First-principles data

HfO8Ti2Zr (space group Pmmm) was studied in LDA (remark: doubtful: it includes the strain energy of another functional's geometry), where its formation energy equals -3.5 eV per atom.

Al3As4In2Sb (space group R3m) was studied in PET-OMat-S (machine-learned potential), where its formation energy equals -0.3 eV per atom.

Al2AsP (space group R3m) was studied in r²SCAN (remark: doubtful: it includes the strain energy of another functional's geometry), where its formation energy equals -0.7 eV per atom.

Within PET-MAD-S 1.6 (machine-learned potential), BaF4Sr (space group R-3m) is found to have a formation energy of -4.2 eV per atom.

HZO (HfZrO4) (space group P2_1/m) was studied in GGA-PBEsol, where its formation energy equals -3.6 eV per atom.

HfSSe (space group C2/m) was studied in r²SCAN+rVV10 (remark: doubtful: it includes the strain energy of another functional's geometry), where its formation energy equals -1.7 eV per atom.

Cu2NiSn (space group Pmn2_1) was studied in GGA-PBEsol, where its formation energy equals -0.1 eV per atom. Experimentally, Cu2NiSn (alloy, Fm-3m) has a formation enthalpy of -56.39 kJ/mol (298 K, tin solution drop calorimetry).

B2NP (space group R3m) was studied in GGA-PBE (remark: doubtful: it includes the strain energy of another functional's geometry), where its formation energy equals -0.3 eV per atom.

Within LDA, Zr10SiAsSb6 (space group P-31m) is found to have a formation energy of -0.9 eV per atom.

Within SCAN, Cs2Pb2I5Br (space group I4/mmm) is found to have a formation energy of -1.3 eV per atom.

Within GGA-PBE, Al2In3P3Sb2 (space group Cm) is found to have a formation energy of -0.2 eV per atom.

NaFeAs (space group P4/nmm) was studied in GGA-PBEsol, where its formation energy equals -0.3 eV per atom.